PET-OMAD-S (machine-learned potential) gives Nb2VW9 in Immm an aggregate shear-wave velocity V_S of 2.445 km s⁻¹ and a Debye temperature derived from elastic moduli of 325.7 K.

EAM (force field) predicts that Ta8Ni3Pt in P422 has an aggregate shear-wave velocity V_S of 1.812 km s⁻¹ and a Debye temperature derived from elastic moduli of 241.1 K.

PET-OMAD-S (machine-learned potential) predicts that LiCu2SbS4 in Pc has an aggregate shear-wave velocity V_S of 2.199 km s⁻¹ and a Debye temperature derived from elastic moduli of 272.6 K.

HSE06 predicts that Ta4ReMo2Ir in Pmmm has an aggregate shear-wave velocity V_S of 2.858 km s⁻¹ and a Debye temperature derived from elastic moduli of 374.6 K.

PBEsol gives VPd3 in P63/mmc an aggregate shear-wave velocity V_S of 2.647 km s⁻¹ and a Debye temperature derived from elastic moduli of 366.6 K. Measurements on VPd3 (I4/mmm) find a transverse speed of sound of 2.664 km/s (polycrystal, ultrasonic).

r²SCAN gives LiSrP in Pnma an aggregate shear-wave velocity V_S of 3.070 km s⁻¹ and a Debye temperature derived from elastic moduli of 362.4 K.

PET-OMat-S (machine-learned potential) predicts that Mn2Fe4CoNi2Pd3 in Pmm2 has an aggregate shear-wave velocity V_S of 2.514 km s⁻¹ and a Debye temperature derived from elastic moduli of 357.3 K.

r²SCAN gives Ru3Co2Ni in P3m1 an aggregate shear-wave velocity V_S of 3.556 km s⁻¹ and a Debye temperature derived from elastic moduli of 510.2 K.

PET-OMAD-S (machine-learned potential) predicts that Mo10CuRhAl4 in I-42m has an aggregate shear-wave velocity V_S of 3.458 km s⁻¹ and a Debye temperature derived from elastic moduli of 469.3 K.

PBEsol+D3 gives Tl2AlGaSe4 in I-42m an aggregate shear-wave velocity V_S of 1.709 km s⁻¹ and a Debye temperature derived from elastic moduli of 193.5 K.

MACE-MPA-0 (machine-learned potential) predicts that AgAu3Cd2O8 in P-1 has an aggregate shear-wave velocity V_S of 1.978 km s⁻¹ and a Debye temperature derived from elastic moduli of 278.6 K.

MACE-MPA-0 (machine-learned potential) gives Mg2CdZnTe4 in Cm an aggregate shear-wave velocity V_S of 1.750 km s⁻¹ and a Debye temperature derived from elastic moduli of 180.4 K.

r²SCAN gives AlGa3NPAs2 in Cm an aggregate shear-wave velocity V_S of 3.486 km s⁻¹ and a Debye temperature derived from elastic moduli of 434.2 K.

PET-OMat-S (machine-learned potential) predicts that Ca2Au3InAl2Ga2 in I212121 has an aggregate shear-wave velocity V_S of 1.606 km s⁻¹ and a Debye temperature derived from elastic moduli of 194.3 K.

PET-OMat-S (machine-learned potential) predicts that V6CrOs3Ru2 in Immm has an aggregate shear-wave velocity V_S of 3.049 km s⁻¹ and a Debye temperature derived from elastic moduli of 426.8 K.

PET-OMAD-S (machine-learned potential) gives AgRh3Pt5 in Fmm2 an aggregate shear-wave velocity V_S of 2.287 km s⁻¹ and a Debye temperature derived from elastic moduli of 312.4 K.

PET-OMat-S (machine-learned potential) gives Sr6IrRhC6P4N2 in Pm an aggregate shear-wave velocity V_S of 1.988 km s⁻¹ and a Debye temperature derived from elastic moduli of 235.8 K.

MACE-MPA-0 (machine-learned potential) gives CdZn2HgS3Se in P1 an aggregate shear-wave velocity V_S of 1.900 km s⁻¹ and a Debye temperature derived from elastic moduli of 219.8 K.

MACE-MPA-0 (machine-learned potential) predicts that Sr3PtAlIn2Sn2 in Amm2 has an aggregate shear-wave velocity V_S of 1.928 km s⁻¹ and a Debye temperature derived from elastic moduli of 211.7 K.

PBEsol gives FeIr3Ga2 in P4/mmm an aggregate shear-wave velocity V_S of 2.283 km s⁻¹ and a Debye temperature derived from elastic moduli of 320.9 K.

PET-OMAD-S (machine-learned potential) predicts that LiAl2In3S4Se4 in P-4 has an aggregate shear-wave velocity V_S of 2.026 km s⁻¹ and a Debye temperature derived from elastic moduli of 231.3 K.

SevenNet-0 (machine-learned potential) predicts that LiCu2Ag2Zn4 in Immm has an aggregate shear-wave velocity V_S of 1.329 km s⁻¹ and a Debye temperature derived from elastic moduli of 183.2 K.

PBEsol predicts that In3P2As in Cc has an aggregate shear-wave velocity V_S of 2.447 km s⁻¹ and a Debye temperature derived from elastic moduli of 273.7 K.

Stillinger-Weber (force field) predicts that Cd3Zn2Se3TeS in Cm has an aggregate shear-wave velocity V_S of 2.350 km s⁻¹ and a Debye temperature derived from elastic moduli of 263.1 K.